Simulation summary

Within DFT-PBEsol, Ge_Sn⁰ (next to 1 Ge and 3 Si) in Sn₂GeSi₇ (Cm, #8) (30-site supercell) (remark: doubtful: it relaxed to a cell whose proportions differ from the given one's by over 8%) is found to have a DOS within ~0.4 eV of EF of 0.097 states/eV per atom. Within optB88-vdW, a two-dimensional crystal of WMoS₄ (remark: doubtful: it includes the strain energy of another functional's geometry) is found to have a formation energy of -0.78 eV/atom. Within DFT-PBE, the (0001) face of low quartz (SiO₂) (d_slab = 12.7 Å) is found to have a computed Eg (direct) of 3.764 eV. In experiments on bulk SiO2 (P42/mnm), the optical gap is 8.75 eV (single crystal, 290 K, optical absorption threshold). Va_Zr⁰ (8-fold site) in Zr₃TiO₈ (I4̄2m, #121) (24-atom host supercell, chemical potentials taken from the elemental phases) was studied in SevenNet-0 (machine-learned potential), where its energy of formation equals 15.60 eV. Within DFT (LDA), a neutral O interstitial in rock-salt TaC (Fm-3m) (32-atom cell) is found to have a DOS within ~0.4 eV of EF of 0.292 states/eV per atom. Within DFT-PBE, a NiCu₄(001) slab (C2/m, #12) (d_slab = 5.4 Å) is found to have a workfunction of 4.45 eV. Ca₃CTe (Pm3̄m, #221) was studied in MACE-MPA-0 (machine-learned potential), where its formation energy equals -0.62 eV/atom. A two-dimensional crystal of GaS (R3̄m, #166) (N = 3 layers) was studied in DFT-r2SCAN, where its CBM depth below vacuum equals 3.75 eV. a MgO(100) slab (P4₂/mnm, #136) (d_slab = 13.9 Å) was studied in PBEsol+D3(BJ), where its CBM depth below vacuum equals 2.65 eV. Experiment gives MgO (rocksalt, Fm-3m) an electron affinity of 0.85 eV (300 K). an InGaO₃(0001) slab (R3̄, #148) (d_slab = 18.8 Å) was studied in HSE06@PBE, where its computed energy band gap equals 3.31 eV. As measured, bulk InGaO3 (β-Ga2O3 type, C2/m) has a band gap of 3.3 eV (approximate). Within MS2, Sn_Sb in schafarzikite-type ZnSb₂O₄ (1/8 substitution) (remark: doubtful) is found to have a total magnetization of the cell of 1 μB. W3Ge2Si4 (C2/m) was studied in DFT-PBE (remark: doubtful: it includes the strain energy of another functional's geometry), where its formation energy equals -0.11 eV/atom. A two-dimensional crystal of WMoS₂Se₂ (Pm, #6) (N = 2 layers) was studied in PBE+D3(BJ), where its valence band maximum below the vacuum level equals 5.13 eV. The (100) surface of MgZnF4 (Cmmm) (10.1 Å film) was studied in DFT-PBE, where its average nearest-neighbor distance equals 1.998 Å, its slab thickness between the outermost nuclei equals 9.235 Å and its shortest nearest-neighbor distance equals 1.920 Å. Within DFT-PBE, the (101̄0) face of greenockite (CdS) (d_slab = 3.6 Å) (remark: doubtful: it includes the strain energy of another functional's geometry) is found to have a γ_surf of 0.24 J/m^2. Within DFT-HSE06, an AlSb(110) slab (d_slab = 4.4 Å) is found to have a valence band maximum below the vacuum level of 5.60 eV. In experiments on it, the ionisation energy is 5.15 eV (single crystal, (110) face, photoelectric threshold).